Calculated properties

- tetragonal Nb3BaO6 in P4/mmm, no. 123: r2SCAN average volume per atom 14 A^3/atom [experiment: Nb3BaO6 (R3m): volume 13.19 Å³/atom (diffraction)]
- hexagonal Ag3Mg4 in P63/m, no. 176: r2SCAN average volume per atom 19 A^3/atom
- alpha-samarium metal: optB86b-vdW average volume per atom 32 A^3/atom [experiment: volume 33.12 Å³/atom (diffraction)]
- tetragonal Fe2RbAs2 in I4/mmm, no. 139: PBEsol average volume per atom 20 A^3/atom
- monoclinic TaRbF5 in C2/c, no. 15: r2SCAN+rVV10 average volume per atom 16 A^3/atom
- orthorhombic FeCrScSi2 in Cmme, no. 67: r2SCAN average volume per atom 15 A^3/atom
- orthorhombic CrNaCl3 in C2221, no. 20: r2SCAN+U+rVV10 average volume per atom 23 A^3/atom
- triclinic WHfO5 in P-1, no. 2: PBE average volume per atom 13 A^3/atom
- Y2Pt3Si in P21: r2SCAN average volume per atom 19 A^3/atom
- trigonal HgAg3RbS2 in P-3m1, no. 164: r2SCAN average volume per atom 30 A^3/atom
- tetragonal FeNa2OS in P4/mmm, no. 123: r2SCAN average volume per atom 15 A^3/atom
- BeSO4·H2O in Cc: PBE average volume per atom 11 A^3/atom